[optB88-vdW] HfZr2Cu in P4/mmm, -0.8% biaxial strain in the (001) plane: near-Fermi-level density of states (DOS, window half-width ≈ 0.2 eV) = 0.759 states/eV per atom, Fermi velocity averaged over the Fermi surface = 2.929 10⁵ m/s, strain-induced change in total energy = 0.917 meV atom⁻¹, mean in-plane stress σ∥ (positive = tensile) = -1.040 GPa
[PBEsol] orthorhombic HfVTi₂N₄ in Pmmm, no. 47: near-Fermi-level density of states (DOS, window half-width ≈ 0.2 eV) = 0.468 states/eV per atom, VRH shear modulus G = 176.6 GPa, VRH-averaged elastic modulus E = 440.8 GPa, Poisson's ratio (Hill) = 0.248, longitudinal sound velocity vl (polycrystalline) = 8.036 km/s, S-wave velocity of the polycrystalline material = 4.650 km/s
[rVV10] cubic Co₄N in Pm3̄m, no. 221, +0.8% biaxial strain in the (001) plane: near-Fermi-level density of states (DOS, window half-width ≈ 0.2 eV) = 1.399 states/eV per atom, DOS spin polarization near EF = -81.11 %, highest spin moment of any atom = 1.932 μB, strain-induced change in total energy = 1.571 meV atom⁻¹, mean in-plane stress σ∥ (positive = tensile) = 3.112 GPa [experimental value: Co4N (Pm-3m): ordered moment = 1.43 μB (film, for Co, 300 K, XMCD)]
[r2SCAN] tetragonal KMnSe₂ in I4̄m2, no. 119: near-Fermi-level density of states (DOS, window half-width ≈ 0.2 eV) = 0.391 states/eV per atom, Fermi velocity averaged over the Fermi surface = 3.631 10⁵ m/s, DOS spin polarization near EF = 100 %, highest spin moment of any atom = 4.060 μB
[LDA] orthorhombic Mn₂RhB₂ in Cmmm, no. 65: near-Fermi-level density of states (DOS, window half-width ≈ 0.2 eV) = 0.931 states/eV per atom, DOS spin polarization near EF = 6.66 %, highest spin moment of any atom = 2.163 μB
[rev-vdW-DF2] CuBiOTe in P4/nmm, +1.5% uniaxial strain along [100]: near-Fermi-level density of states (DOS, window half-width ≈ 0.2 eV) = 0.110 states/eV per atom
[LDA] monoclinic Ta₂Li in P2₁/m, no. 11, at 10 GPa: near-Fermi-level density of states (DOS, window half-width ≈ 0.2 eV) = 0.811 states/eV per atom
[WC] orthorhombic NbMo₂Al in Ama2, no. 40: near-Fermi-level density of states (DOS, window half-width ≈ 0.2 eV) = 0.694 states/eV per atom
[SOGGA] CuTlTe2 in I-42d: near-Fermi-level density of states (DOS, window half-width ≈ 0.2 eV) = 0.111 states/eV per atom
[HISS] trigonal TiTaGaC in P3̄m1, no. 164, +3% biaxial strain in the (0001) plane, other dimensions held: near-Fermi-level density of states (DOS, window half-width ≈ 0.2 eV) = 0.262 states/eV per atom, strain-induced change in total energy = 35.92 meV atom⁻¹, mean in-plane stress σ∥ (positive = tensile) = 12.73 GPa
[r2SCAN+SOC] ZrPb2S3Se3 in P3m1: near-Fermi-level density of states (DOS, window half-width ≈ 0.2 eV) = 0.103 states/eV per atom
[MS2] tetragonal NaInSi in P4/nmm, no. 129, on the lattice of NaAlSi: near-Fermi-level density of states (DOS, window half-width ≈ 0.2 eV) = 0.200 states/eV per atom
[GAM] Hf5S in C2/m: near-Fermi-level density of states (DOS, window half-width ≈ 0.2 eV) = 1.019 states/eV per atom
[r2SCAN+D3(BJ)-ATM+SOC] NbRuMo4 in Cmm2: near-Fermi-level density of states (DOS, window half-width ≈ 0.2 eV) = 0.938 states/eV per atom
[LDA] Ge2PtS2Te in P3m1: near-Fermi-level density of states (DOS, window half-width ≈ 0.2 eV) = 0.588 states/eV per atom
[r2SCAN] tetragonal ScMg₆Y in P4/mmm, no. 123: near-Fermi-level density of states (DOS, window half-width ≈ 0.2 eV) = 0.852 states/eV per atom